B3 beryllium sulfide, +0.8% uniaxial strain along [111] | GGA-PBEsol | atomic volume 14 Å^3/atom
Li2RhAl (F-43m), on the lattice of Li2AgAl | LDA | calculated band-gap energy 0.0 eV
ZrTaCN (P4/mmm) | GGA-PBEsol | Debye characteristic temperature from elastic data 619.2 K
4H-Ag (P63/mmc) | PET-OMAD-S (machine-learned potential) | atomic volume 17 Å^3/atom; vs experimental value: volume = 18.04 Å³/atom (diffraction)
lanthanum hexaboride (LaB6) (Pm-3m, no. 221), at 2.5 GPa | r²SCAN | density of states within about 0.2 eV of the Fermi energy 0.122 states/eV per atom
rock-salt ScSb (Fm-3m), +1% biaxial strain in the (110) plane | GGA-PBEsol | ρ_calc 5.597 g/cm3 | nearest-neighbor distance averaged over all atoms 2.905 Å | smallest first-neighbour distance of scandium 2.905 Å | largest Sc–ligand distance in the first coordination shell 2.931 Å | out-of-plane strain normal to (110) -0.791 %
hexagonal diamond Si (P63/mmc), +1.6% uniaxial strain along [11-20] | GGA-PBEsol | E_strain 2.553 meV per atom | σ (uniaxial, tension positive) 2.582 GPa
hexagonal hafnium diboride | GGA-PBE (remark: without LO-TO splitting) | top zone-centre optical mode 804 cm⁻¹
zinc blende Sn0.5Ge0.5 | GGA-PBEsol | bulk modulus 53 GPa
Sr2PdSe3 (Immm, no. 71) | TPSS | atomic volume 27 Å^3/atom
cubic boron arsenide (F-43m, no. 216), -2.25% uniaxial strain along [110] | PET-MAD-S 1.6 (machine-learned potential) | mean phonon thermal conductivity κ_ph at a temperature of 300 K 1220 W m-1 K-1 | directionally averaged lattice thermal conductivity at 300 K without isotope scattering 1387 W m-1 K-1; vs experimental value: unstrained BAs (zincblende, F-43m): thermal conductivity = 1180 W/(m K) (single crystal, 298 K, isotopically pure 11B, highest of many spots, time-domain thermoreflectance)
zinc telluride (ZnTe) (F-43m, no. 216), -1.2% biaxial strain in the (001) plane | optB86b-vdW | m_h* (harmonic average over directions) 0.177 m0 | E_strain 1.624 meV per atom | mean biaxial stress (tension positive) -0.758 GPa; vs experimental value: unstrained ZnTe (zincblende, F-43m): hole mass = 0.68 m_e (300 K)
rubidium azide (RbN3) (R-3m, no. 166) | HSE06@PBE | calculated band-gap energy 5.1 eV
zircon-type lutetium orthovanadate (I4_1/amd, no. 141) | GGA-PBEsol | lattice parameter along the a axis 7.018 Å | unit cell dimension c 6.187 Å | ρ_calc 6.320 g/cm3 | nearest-neighbor distance averaged over all atoms 1.798 Å | average bond length from Lu to its 8 closest atoms 2.318 Å; vs experimental value: a = 7.027, c = 6.231 Å (295 K, powder XRD), density = 6.266 g/cm³ (zircon-type, single crystal, 296 K, X-ray density, single-crystal X-ray diffraction)
rock salt hafnium nitride (Fm-3m, no. 225), +2.4% biaxial strain in the (110) plane | GGA-PBE | density of states within about 0.2 eV of the Fermi energy 0.312 states/eV per atom | ⟨v_F⟩ 10.45 10⁵ m/s | Drude ħω_p (rms average over x, y and z) 8.822 eV | orientation-averaged ρλ product 7.008 10⁻¹⁶ Ω m² | E_strain 20.22 meV per atom | mean biaxial stress (tension positive) 11.17 GPa; vs experimental value: HfN (Fm-3m): plasma energy = 7.3 eV (film, 295 K, Drude-Lorentz fit to published optical spectra)
MgZnSSe (P3m1, no. 156), at 6 GPa | revPBE | conduction-band effective mass 0.20 m0
hexagonal diamond tin (P6_3/mmc, no. 194) | r²SCAN+rVV10 (remark: doubtful) | density of states within about 0.2 eV of the Fermi energy 0.025 states/eV per atom
magnesium germanium nitride (MgGeN2) (P3m1, no. 156) | AM05 | atomic volume 12 Å^3/atom
half-Heusler HfNiSi | PET-OMAD-S (machine-learned potential) (remark: without LO-TO splitting) | top zone-centre optical mode 305 cm⁻¹
ReC2 (P63/mmc) | GGA-PBEsol | c-axis resistivity scaling figure of merit (ρ_0λ) 6.560 10⁻¹⁶ Ω m²
CdZn2S2Te (P3m1) | GGA-PBEsol | atomic volume 24 Å^3/atom
brucite (MgH2O2) | GW (G₀W₀@PBE) | calculated band-gap energy 7.6 eV
wurtzite aluminum nitride | GGA-PBEsol | lattice parameter along the a axis 3.114 Å | unit cell dimension c 4.983 Å | ρ_calc 3.253 g/cm3 | nearest-neighbor distance averaged over all atoms 1.891 Å | average bond length from Al to its 4 closest atoms 1.894 Å; vs experimental value: a = 3.11, c = 4.98 Å (wurtzite, 300 K), density = 3.26 g/cm³ (hexagonal, theoretical)
wurtzite zinc sulfide, at 16 GPa | HSE | calculated lowest direct bandgap 4.251 eV; vs experimental value: ZnS (2H, P63mc) at ambient pressure: band gap = 3.91 eV (2 K, gap at Gamma)